Simulation summary

Compound & Symmetry & Case & Functional & Remark & Result & experimental value \\
\hline
TiS & P-6m2 & uniaxial strain ∥ [0001]: -2% & GFN1-xTB (tight binding) & - & N(E) within ~0.2 eV of E$_F$ 2.117 states/eV per atom; average band velocity magnitude at E$_F$ 0.598 10⁵ m/s; elastic strain energy 3.328 meV per atom; σ$_{uniaxial}$ (tensile > 0) -2.624 GPa & - \\
Bi$_2$Cs & Fd-3m & - & PBE+D3 & - & atomic volume 39.3 A^3/atom & - \\
RuBiO$_3$ & R3c & - & MS2 & doubtful: it includes the strain energy of another functional's geometry & formation enthalpy -0.98 eV atom⁻¹ & - \\
Ba2SnO4 & I4/mmm & - & PBE & - & elastic stiffness constant C$_{33}$ 177.9 GPa; elastic stiffness constant C$_{44}$ 42.96 GPa; Hill-averaged Poisson ratio 0.272; aggregate compressional wave velocity V$_P$ 5.084 km s⁻¹; S-wave velocity of the polycrystalline material 2.845 km s⁻¹; Debye temperature derived from elastic moduli 365.8 K & - \\
In$_6$PSb$_5$ & P-4m2 & - & PET-OMat-S (machine-learned potential) & - & Hill-averaged shear modulus G$_H$ 19.21 GPa; Young's modulus (Voigt–Reuss–Hill average) 49.80 GPa; elastic stiffness constant C$_{11}$ 70.14 GPa; elastic stiffness constant C$_{12}$ 20.09 GPa; elastic stiffness constant C$_{13}$ 31.50 GPa; elastic stiffness constant C$_{33}$ 59.39 GPa & - \\
Al$_8$Tl$_2$Cr$_2$La & Cmcm & - & PBE & - & a-axis lattice constant 9.597 Å; cell parameter along the b axis 10.73 Å; unit-cell parameter c 9.471 Å & - \\
ordered W$_{0.5}$Mo$_{0.5}$S$_{1.5}$Se$_{0.5}$ & P3m1 & +2% (0001) biaxial strain & LDA & - & hole effective mass (harmonic mean over directions) 0.646 m0 & - \\
MoTaC$_2$ & P4/mmm & - & PET-MAD-S 1.6 (machine-learned potential) & - & atomic volume 10.7 A^3/atom & - \\
ordered Ge$_{0.375}$Si$_{0.625}$ & Cm & uniaxial strain ∥ [100]: -0.75% & GFN1-xTB (tight binding) & - & lowest Γ-point phonon frequency excluding acoustic modes (imaginary reported as negative) 67.87 1/cm & - \\
NbRuSr$_2$O$_6$ & I4/m & +1.5% (001) biaxial strain & PBEsol & - & net magnetization 0.10 Bohr magnetons per atom & - \\
ordered Sn$_{0.25}$Si$_{0.25}$Ge$_{0.5}$ & P3m1 & - & GFN1-xTB (tight binding) & - & atomic volume 25.3 A^3/atom & - \\
Ca$_3$AsP & Pm-3m & - & r2SCAN+rVV10 & - & calculated minimum direct band gap 0.587 eV & - \\
TiSnMg$_2$O$_6$ & Pmm2 & - & LDA & - & formation enthalpy -2.54 eV atom⁻¹ & - \\
L10 FeNi & P4/mmm & -1.5% (100) biaxial strain & EAM (force field) & - & atomic volume 11.1 A^3/atom & unstrained FeNi (P4/mmm): volume = 11.49 Å³/atom (diffraction) \\
CdSiSe$_2$ & P-6m2 & uniaxial strain ∥ [0001]: -3% & rev-vdW-DF2 & - & average Poisson strain 1.168 % & - \\
SnO$_2$ & P3$_2$21 & - & PBEsol & without LO-TO splitting & ω$_{max}$(Γ) 752 1/cm & SnO2 (rutile, P42/mnm): highest zone-centre phonon = 779.2 cm⁻¹ (powder, Raman) \\